Calculated properties

Calculations on ordered Hg0.5Zn0.5Se0.5Te0.5 [Pmn21, No. 31] with Stillinger-Weber (force field) yield a volume of 27.8 Å³ per atom.
With SevenNet-l3i5 (machine-learned potential), we obtain for Ti2N2S [Cmc21] (+2% uniaxial strain along [001]) a volume of 18.5 Å³ per atom.
With CHGNet 0.3.0 (machine-learned potential), we obtain for beta1-Cu3Al [Fm-3m] (-0.5% uniaxial strain along [111]) a volume of 12.3 Å³ per atom.
Calculations on kesterite CdCu2GeSe4 with B3PW91 yield a calculated smallest direct gap of 1.257 eV. Experimentally, CdCu2GeSe4 (tetragonal stannite, I-42m) has a band gap of 1.2 eV (single crystal, 300 K, optical absorption).
With DFT (r2SCAN), we obtain for Ba3GeS4 [P4/mmm, No. 123] a calculated smallest direct gap of 1.538 eV.
Calculations on 3R-NbS2 [R3m] (at 2 GPa) with HSE06+D3(BJ) yield a calculated band gap of 0.00 eV. In the lab, NbS2 (P63/mmc) at ambient pressure shows a band gap of 0 eV (a metal, no gap).
Calculations on ordered MoTa0.5Nb0.5As3 [Cm, No. 8] (at a pressure of 12 GPa) with DFT (r2SCAN) yield a lattice constant a of 13.23 Å, a lattice constant b of 3.213 Å, a lattice constant c of 9.624 Å, a density of 9.055 g/cm³, a mean distance to the nearest neighbour of 2.486 Å and a shortest distance from Nb to its first shell of neighbours of 2.531 Å.
With DFT (LDA), we obtain for C12H10Cl2ZnN2O4 [P-1, No. 2] (keeping the C12H10Cl2HgN2O4 lattice) a calculated band gap of 2.30 eV.
Calculations on Bi3S3O2 [I4/mmm, No. 139] (at a pressure of 4 GPa) with evGW@r2SCAN yield a calculated smallest direct gap of 0.676 eV.
Calculations on VTaO5 [Pmc21, No. 26] ((001) plane strained biaxially by +1.5%) with DFT (PBEsol) yield a mean electron mass of 1.56 electron masses.
With PBEsol+DMFT, we obtain for orthorhombic MnCoSi [Pnma] (+2% biaxial strain in the (001) plane) a largest lasting moment of a d shell in the paramagnet of 2.755 μB and a largest instantaneous moment of a d shell of 3.106 μB.
With DFT (PBEsol), we obtain for TiK2N2 [P-3m1, No. 164] ((0001) plane strained biaxially by -1.2%) a volume of 17.6 Å³ per atom.
With SevenNet-l3i5 (machine-learned potential), we obtain for In4PdNi3Sr4 [Pm, No. 6] (under biaxial strain of +2% in the (010) plane, other dimensions fixed) an energy relative to the unstrained cell of 4.699 meV/atom and a mean in-plane stress, positive in tension of 1.466 GPa.
With DFT (LDA), we obtain for Si2H4O2SSe [Pc, No. 7] (keeping the Ge2H4O2SSe lattice) a calculated band gap of 2.88 eV.
Calculations on CoTa7 [Pm-3, No. 200] ((001) plane strained biaxially by -0.75%) with DFT (PBEsol) yield a volume of 16.8 Å³ per atom.
Calculations on Ir2Cu4Al [C2/m] with DFT (r2SCAN) (remark: doubtful: it includes the strain energy of another functional's geometry) yield an energy of formation of -0.19 eV per atom.
Calculations on InLi6Ba2 [P-3m1, No. 164] (-1.5% uniaxial strain parallel to [0001]) with HISS yield a calculated band gap of 0.00 eV.
With DFT (PBEsol), we obtain for TiZnMg2 [P4/mmm] a density of 3.829 g/cm³, a mean distance to the nearest neighbour of 2.855 Å, a lattice constant a of 4.038 Å, a lattice constant c of 4.305 Å and a mean distance from the Mg site to its 12 nearest neighbours of 2.919 Å.
With DFT (PBEsol), we obtain for TiIr4Ta3 [P4/mmm, No. 123] a volume of 15.4 Å³ per atom.
With optB88-vdW, we obtain for Cu8AuPd5 [Amm2, No. 38] (at a pressure of 2.5 GPa) a density of states within about 0.4 eV of the Fermi level of 0.405 states/eV per atom.
With vdW-DF2, we obtain for PtIr [I41/amd, No. 141] an energy of formation of 0.08 eV per atom.
With DFT (PBEsol), we obtain for AlCdCuO3 [Cm, No. 8] an energy of formation of -1.61 eV per atom.
Calculations on C22H4F8O2 [P-1] (at 6 GPa) with PBEsol+D3 yield a calculated smallest direct gap of 1.631 eV.
With DFT (LDA), we obtain for Pt5Ag [Cmmm] a reflectance at 589 nm of 74.65 %, a refractive index at 589 nm of 1.982, an extinction coefficient at 589 nm of 4.731, a refractive index at 193 nm of 1.654 and an extinction coefficient at 193 nm of 1.355.